Calculated properties

AM05 predicts that RbCr5S8 (space group C2/m) (+1.5% biaxial strain in the (001) plane) has a magnetization M of 1.07 μ_B/atom.
r2SCAN+SOC predicts that intermetallic Ta₂MnPt₉ (space group P4/mmm) has a magnetization M of 0.41 μ_B/atom.
DFT-PBEsol predicts that intermetallic PuIn (space group P4/mmm) has a magnetization M of 2.82 μ_B/atom.
DFT-PBEsol gives MnNiZn2 (space group I4/mmm) (at 3 GPa) a magnetization M of 0.85 μ_B/atom.
DFT-HSE06 predicts that barium iron tantalate (space group P4/mmm) ((001) plane strained biaxially by -1.6%) (remark: not the ground state) has a magnetization M of 0.50 μ_B/atom.
PBEsol+SOC predicts that NpSbSe (space group P4/nmm) has a magnetization M of 1.12 μ_B/atom.
DFT (LDA) gives the silver ruthenium bromide Ag₂RuBr₆ (space group R3̄) a magnetization M of 0.11 μ_B/atom.
DFT-r2SCAN gives intermetallic Ni₅Cu (space group P6̄m2) ((0001) plane strained biaxially by +0.75%) a magnetization M of 0.58 μ_B/atom.
optB86b-vdW predicts that C₁₀H₁₂Br₂CuN₄O₂ (space group P1̄) has a magnetization M of 0.03 μ_B/atom.
rVV10 predicts that triiron tetrasulfide (space group R3̄m) (remark: doubtful) has a magnetization M of 0.29 μ_B/atom. Experimentally, Fe3S4 (Fd-3m) has a saturation moment per atom of 0.5343 μB (powder, 5 K, magnetometry).
DFT-PBEsol gives the gallium nickel silicide GaNi₆Si (space group P4/mmm) a magnetization M of 0.09 μ_B/atom.
DFT-PBEsol predicts that intermetallic IrCo₄Pt₂ (space group R3m) has a magnetization M of 1.03 μ_B/atom.